- cubic Laves phase Al2Ca, at 2 gigapascals: PBE+D4 (remark: without LO-TO splitting) highest-frequency Γ mode without LO–TO splitting 377 cm⁻¹
- L21 AgAuZn2: revPBE (remark: without LO-TO splitting) highest-frequency Γ mode without LO–TO splitting 183 cm⁻¹
- wurtzite BeSe [P63mc, #186]: PBEsol (remark: without LO-TO splitting) highest-frequency Γ mode without LO–TO splitting 563 cm⁻¹ [lab value: BeSe (F-43m): highest zone-centre phonon 501 cm⁻¹ (film, Raman scattering)]
- Co2PdRuSi8 [R3m, #160]: PET-OMat-S (machine-learned potential) (remark: without LO-TO splitting) highest-frequency Γ mode without LO–TO splitting 364 cm⁻¹
- CdZn3S4 [P3m1], -0.75% biaxial strain in the (10-10) plane: PBE (remark: without LO-TO splitting) highest-frequency Γ mode without LO–TO splitting 330 cm⁻¹
- gamma-InSe [R3m]: PET-MAD-S 1.6+D3(BJ) (machine-learned potential) (remark: without LO-TO splitting) highest-frequency Γ mode without LO–TO splitting 233 cm⁻¹ [lab value: highest zone-centre phonon 225 cm⁻¹ (γ (3R), single crystal, A1 nonpolar mode, Raman scattering)]
- wurtzite InSb: PBE (remark: without LO-TO splitting) highest-frequency Γ mode without LO–TO splitting 166 cm⁻¹ [lab value: InSb (zincblende, F-43m): highest zone-centre phonon 179.6 cm⁻¹ (300 K, polarized micro-Raman)]
- S2Ta, ultrathin sheet, biaxial in-plane strain ε = +2.4%: PBEsol (remark: without LO-TO splitting) highest-frequency Γ mode without LO–TO splitting 387 cm⁻¹
- Ga2Ge2Te5 [P-3m1, #164], constrained to the Ge2Sc2Te5 lattice: rVV10 (remark: without LO-TO splitting) highest-frequency Γ mode without LO–TO splitting 162 cm⁻¹
- Ca3CdS3Se3Zn2 [P31m, #157]: PET-OMAD-S (machine-learned potential) (remark: without LO-TO splitting) highest-frequency Γ mode without LO–TO splitting 313 cm⁻¹
- CuFeHf2O6 [R3, #146]: MACE-MPA-0 (machine-learned potential) (remark: without LO-TO splitting) highest-frequency Γ mode without LO–TO splitting 602 cm⁻¹
- AsBi3Zn6 [R-3m, #166]: PET-MAD-S 1.6 (machine-learned potential) (remark: without LO-TO splitting) highest-frequency Γ mode without LO–TO splitting 180 cm⁻¹
- marcasite-type FeP2: MACE-MPA-0 (machine-learned potential) (remark: without LO-TO splitting) highest-frequency Γ mode without LO–TO splitting 414 cm⁻¹
- BaFI [F-43m, #216]: PBEsol (remark: without LO-TO splitting) highest-frequency Γ mode without LO–TO splitting 126 cm⁻¹
- CdBrI, sheet, -0.8% biaxial strain in its plane: PBE (remark: without LO-TO splitting) highest-frequency Γ mode without LO–TO splitting 156 cm⁻¹
- MgCdS2 [P4/mmm]: PET-MAD-S 1.6 (machine-learned potential) (remark: without LO-TO splitting) highest-frequency Γ mode without LO–TO splitting 283 cm⁻¹
- LaTe3, sheet, on the lattice of ThTe3: PET-OMat-S (machine-learned potential) (remark: without LO-TO splitting) highest-frequency Γ mode without LO–TO splitting 151 cm⁻¹
- HfO4Zr [P-4m2, #115], at 12 gigapascals: PW91 (remark: without LO-TO splitting) highest-frequency Γ mode without LO–TO splitting 694 cm⁻¹
- In3Ga2AlN6 [Cm]: PET-MAD-S 1.6 (machine-learned potential) (remark: without LO-TO splitting) highest-frequency Γ mode without LO–TO splitting 712 cm⁻¹
- GeO4Zr [P-4m2, #115]: SevenNet-0 (machine-learned potential) (remark: without LO-TO splitting) highest-frequency Γ mode without LO–TO splitting 674 cm⁻¹ [lab value: GeO4Zr (I41/a): highest zone-centre phonon 802 cm⁻¹ (powder, Raman spectroscopy)]
- Au3PdSn4 [P-3m1]: MACE-MPA-0 (machine-learned potential) (remark: without LO-TO splitting) highest-frequency Γ mode without LO–TO splitting 170 cm⁻¹
- B2 NiTi, at 9 gigapascals: PBEsol (remark: without LO-TO splitting) highest-frequency Γ mode without LO–TO splitting 237 cm⁻¹
- Ga3Se2S [Cm]: PET-OMAD-S+D3(BJ) (machine-learned potential) (remark: without LO-TO splitting) highest-frequency Γ mode without LO–TO splitting 338 cm⁻¹
- SnO2 [C2221]: PBE (remark: without LO-TO splitting) highest-frequency Γ mode without LO–TO splitting 878 cm⁻¹ [lab value: SnO2 (rutile, P42/mnm): highest zone-centre phonon 782 cm⁻¹ (single crystal, B2g, Raman active)]